Computed values

Be4MnZn (F-43m, #216) by PET-OMat-S (machine-learned potential) -> shear modulus (Hill average) 86.97 GPa, Young's modulus (Hill average) 214.3 GPa, elastic constant C11 226.3 GPa, elastic constant C12 86.75 GPa, elastic constant C44 100.8 GPa
SmNi2Si3 (P6/mmm, #191) by PET-OMat-S (machine-learned potential) -> shear modulus (Hill average) 68.16 GPa, Young's modulus (Hill average) 174.2 GPa, elastic constant C11 217.7 GPa, elastic constant C12 101.6 GPa, elastic constant C13 60.14 GPa, elastic constant C33 296.8 GPa
PbHfSi3O9 (P-6c2) by MACE-MPA-0 (machine-learned potential) -> shear modulus (Hill average) 48.21 GPa, Young's modulus (Hill average) 124.4 GPa, elastic constant C11 156.1 GPa, elastic constant C12 60.07 GPa, elastic constant C13 69.76 GPa, elastic constant C33 184.8 GPa
InAlO3 (P63/mmc, #194), lattice parameters set to InGaO3 values by MACE-MPA-0 (machine-learned potential) -> shear modulus (Hill average) 78.25 GPa, Young's modulus (Hill average) 196.2 GPa, elastic constant C11 220.2 GPa, elastic constant C12 92.60 GPa, elastic constant C13 86.03 GPa, elastic constant C33 224.7 GPa
NaLiAsPN4 (I-4, #82) by DFT (PBEsol) -> shear modulus (Hill average) 69.72 GPa, Young's modulus (Hill average) 173.0 GPa, elastic constant C11 235.3 GPa, elastic constant C12 40.07 GPa, elastic constant C13 85.36 GPa
Hf3Ti4N7 (Immm) by PET-OMat-S (machine-learned potential) -> shear modulus (Hill average) 142.9 GPa, Young's modulus (Hill average) 360.9 GPa, Poisson's ratio (Hill average) 0.262, longitudinal speed of sound in a polycrystal 6.934 km/s, transverse speed of sound in a polycrystal 3.937 km/s, elastic Debye temperature 593.0 K
cubic SnTiO3 (Pm-3m, #221) by MACE-MPA-0 (machine-learned potential) -> shear modulus (Hill average) 78.69 GPa, Young's modulus (Hill average) 207.0 GPa, elastic constant C11 298.9 GPa, elastic constant C12 130.3 GPa, elastic constant C44 75.17 GPa, Poisson's ratio (Hill average) 0.315
MgNiO2 (Fd-3m, #227) by MACE-MPA-0 (machine-learned potential) -> shear modulus (Hill average) 104.6 GPa, Young's modulus (Hill average) 259.7 GPa, elastic constant C11 289.2 GPa, elastic constant C12 106.1 GPa, elastic constant C44 114.4 GPa, Poisson's ratio (Hill average) 0.241
Mo3Nb3CN5 (P4mm, #99) by PET-OMat-S (machine-learned potential) -> shear modulus (Hill average) 97.96 GPa, Young's modulus (Hill average) 266.4 GPa, elastic constant C11 508.6 GPa, elastic constant C12 340.3 GPa, elastic constant C13 147.0 GPa, elastic constant C33 572.6 GPa
B3NPAs (P3m1, #156) by PET-MAD-S 1.6 (machine-learned potential) -> shear modulus (Hill average) 102.6 GPa, Young's modulus (Hill average) 260.5 GPa, elastic constant C11 291.3 GPa, elastic constant C12 176.2 GPa, elastic constant C13 66.86 GPa, elastic constant C33 502.5 GPa
CdMg3O4 (P3m1, #156) by MACE-MPA-0 (machine-learned potential) -> shear modulus (Hill average) 35.76 GPa, Young's modulus (Hill average) 95.97 GPa, elastic constant C11 150.5 GPa, elastic constant C12 76.51 GPa, elastic constant C13 74.14 GPa, elastic constant C33 159.7 GPa
Co3Ni2Si10 (Immm) by MACE-MPA-0 (machine-learned potential) -> shear modulus (Hill average) 66.19 GPa, Young's modulus (Hill average) 177.7 GPa, Poisson's ratio (Hill average) 0.343, longitudinal speed of sound in a polycrystal 7.548 km/s, transverse speed of sound in a polycrystal 3.693 km/s, elastic Debye temperature 523.7 K
sphalerite (ZnS) by r2SCAN meta-GGA -> shear modulus (Hill average) 36.63 GPa, Young's modulus (Hill average) 95.31 GPa, elastic constant C11 109.3 GPa, elastic constant C12 65.08 GPa, elastic constant C44 51.35 GPa; vs experiment: shear modulus 32.3 GPa (sphalerite, isotropic polycrystal average), Young's modulus 74.5 GPa (Cleartran), C11 106.7 GPa (zincblende), C12 65.3 GPa (single crystal, 300 K), C44 46.1 GPa (zincblende, 300 K)
SnTiS4 (P-3m1) by SevenNet-l3i5+D3(BJ) (machine-learned potential) -> shear modulus (Hill average) 28.02 GPa, Young's modulus (Hill average) 70.27 GPa, elastic constant C11 139.2 GPa, elastic constant C12 41.15 GPa, elastic constant C13 18.86 GPa, elastic constant C33 51.20 GPa
rock-salt HfN by PET-OMAD-S (machine-learned potential) -> shear modulus (Hill average) 159.6 GPa, Young's modulus (Hill average) 398.4 GPa, elastic constant C11 582.5 GPa, elastic constant C12 104.3 GPa, elastic constant C44 121.1 GPa, Poisson's ratio (Hill average) 0.248; vs experiment: shear modulus 174 GPa (rock salt), Young's modulus 464 GPa (NaCl type), C11 679 GPa (295 K, neutron scattering), C12 119 GPa (295 K, neutron scattering), C44 150 GPa (rock salt), Poisson's ratio 0.25 (cubic)
Ba2PbO4 (I4/mmm, #139), lattice parameters set to Ba2SnO4 values by CHGNet 0.3.0 (machine-learned potential) -> shear modulus (Hill average) 36.08 GPa, Young's modulus (Hill average) 99.04 GPa, elastic constant C11 207.1 GPa, elastic constant C12 81.35 GPa, elastic constant C13 97.18 GPa, elastic constant C33 200.8 GPa
bcc Sr by PET-OMAD-S (machine-learned potential) -> shear modulus (Hill average) 8.05 GPa, Young's modulus (Hill average) 19.62 GPa, energy relative to the fcc structure 5.16 meV/atom, Poisson's ratio (Hill average) 0.218; vs experiment: Sr (Fm-3m): shear modulus 6.03 GPa; Sr (fcc, Fm-3m): Young's modulus 15.7 GPa (300 K, annealed); Sr (α (A1), Fm-3m): Poisson's ratio 0.28 (298 K)
RbP2BiSe6 (P21, #4) by PET-OMat-S (machine-learned potential) -> shear modulus (Hill average) 5.25 GPa, Young's modulus (Hill average) 13.83 GPa, Poisson's ratio (Hill average) 0.316, longitudinal speed of sound in a polycrystal 2.086 km/s, transverse speed of sound in a polycrystal 1.081 km/s, elastic Debye temperature 115.1 K
Hf3W3Al2C4 (P3m1, #156) by SevenNet-l3i5 (machine-learned potential) -> shear modulus (Hill average) 43.58 GPa, Young's modulus (Hill average) 120.4 GPa, elastic constant C11 229.5 GPa, elastic constant C12 137.7 GPa, elastic constant C13 141.1 GPa, elastic constant C33 221.1 GPa
Ge5C3 (P-43m, #215) by DFT (PBEsol) -> shear modulus (Hill average) 95.62 GPa, Young's modulus (Hill average) 232.6 GPa, elastic constant C11 232.4 GPa, elastic constant C12 88.61 GPa, elastic constant C44 115.7 GPa
InAl2As3 (P3m1, #156), lattice parameters set to InAl2Sb3 values by DFT (PBE) -> shear modulus (Hill average) 24.07 GPa, Young's modulus (Hill average) 48.10 GPa, elastic constant C11 48.54 GPa, elastic constant C12 0.91 GPa, elastic constant C13 -1.91 GPa, elastic constant C33 52.79 GPa
HfZr2S6 (P-3m1, #164) by MACE-MPA-0 (machine-learned potential) -> shear modulus (Hill average) 58.60 GPa, Young's modulus (Hill average) 142.9 GPa, elastic constant C11 272.5 GPa, elastic constant C12 50.16 GPa, elastic constant C13 7.94 GPa, elastic constant C33 140.6 GPa
Cd3ZnTe4 (P3m1, #156) by Stillinger-Weber (force field) -> shear modulus (Hill average) 20.02 GPa, Young's modulus (Hill average) 52.41 GPa, elastic constant C11 77.23 GPa, elastic constant C12 33.90 GPa, elastic constant C13 29.00 GPa, elastic constant C33 73.57 GPa
Rh3Ag3Sb2 (P4mm, #99) by MACE-MPA-0 (machine-learned potential) -> shear modulus (Hill average) 33.85 GPa, Young's modulus (Hill average) 91.93 GPa, elastic constant C11 163.0 GPa, elastic constant C12 96.46 GPa, elastic constant C13 86.13 GPa, elastic constant C33 123.1 GPa
In2Ga2P3Bi (Cm) by PET-OMat-S (machine-learned potential) -> shear modulus (Hill average) 26.35 GPa, Young's modulus (Hill average) 67.68 GPa
ScGe2TaO8 (I-4, #82) by MACE-MPA-0 (machine-learned potential) -> shear modulus (Hill average) 78.55 GPa, Young's modulus (Hill average) 208.5 GPa, elastic constant C11 400.2 GPa, elastic constant C12 155.0 GPa, elastic constant C13 123.3 GPa, elastic constant C33 259.3 GPa
TiNbSi4 (Amm2, #38) by PET-MAD-S 1.6 (machine-learned potential) -> shear modulus (Hill average) 93.34 GPa, Young's modulus (Hill average) 228.9 GPa, Poisson's ratio (Hill average) 0.226, longitudinal speed of sound in a polycrystal 7.360 km/s, transverse speed of sound in a polycrystal 4.379 km/s, elastic Debye temperature 593.4 K
HfZr3S8 (C222) by DFT-LDA -> shear modulus (Hill average) 37.87 GPa, Young's modulus (Hill average) 94.34 GPa, Poisson's ratio (Hill average) 0.246, longitudinal speed of sound in a polycrystal 5.043 km/s, transverse speed of sound in a polycrystal 2.928 km/s, elastic Debye temperature 344.2 K
YNbPt2 (Amm2, #38) by SevenNet-0 (machine-learned potential) -> shear modulus (Hill average) 31.15 GPa, Young's modulus (Hill average) 86.80 GPa, Poisson's ratio (Hill average) 0.393, longitudinal speed of sound in a polycrystal 3.827 km/s, transverse speed of sound in a polycrystal 1.605 km/s, elastic Debye temperature 200.3 K
Mo (Im-3m) by PET-OMAD-S (machine-learned potential) -> shear modulus (Hill average) 92.32 GPa, Young's modulus (Hill average) 247.5 GPa, elastic constant C11 425.0 GPa, elastic constant C12 175.3 GPa, elastic constant C44 75.31 GPa; vs experiment: shear modulus 123 GPa (bcc), Young's modulus 331 GPa (wire), C11 460 GPa (bcc), C12 176 GPa (bcc), C44 110 GPa (bcc)
Mo3Cr3Sn2 (R32) by PET-OMat-S (machine-learned potential) -> shear modulus (Hill average) 66.14 GPa, Young's modulus (Hill average) 172.4 GPa, elastic constant C11 209.5 GPa, elastic constant C12 75.34 GPa, elastic constant C13 131.5 GPa, elastic constant C33 254.6 GPa
Zn4Te3Se (P-43m, #215) by PET-OMat-S+D3(BJ) (machine-learned potential) -> shear modulus (Hill average) 21.19 GPa, Young's modulus (Hill average) 55.77 GPa, elastic constant C11 67.19 GPa, elastic constant C12 42.12 GPa, elastic constant C44 30.13 GPa, Poisson's ratio (Hill average) 0.316